DFT results

Formula; Symmetry; Theory; Average volume per atom [Å³ per atom]; experiment
KMnSe2 (potassium manganese selenide); I-4m2; PBE; 27.0; -
Li3Sc5Pt4Si4 (lithium scandium platinum silicide); P-43m; r2SCAN; 15.3; -
HgW2Cl6 (mercury tungsten chloride); Fm-3m; r²SCAN+rVV10; 25.3; -
ordered Cs0.2Rb0.8Cl; Pmmn; r²SCAN+rVV10; 37.2; -
Ag3HgVO4 (silver mercury vanadium oxide); P1; r2SCAN; 15.4; -
Ta7V2O9 (tantalum vanadium oxide); C2; PBE; 12.2; -
AgSbSe2; R-3m; HSEsol; 22.9; -
LaSbTe; I4/mmm; PBE; 31.6; -
Eu2SiSe4; P21; r2SCAN; 27.4; -
RbAgO; I4/mmm; r²SCAN+rVV10; 23.7; volume 23.74 Å³/atom (diffraction)
NaCsGe2Cl6; Fm-3m; r²SCAN+rVV10; 28.0; -
BeSbF5; P1; r²SCAN+rVV10; 13.7; -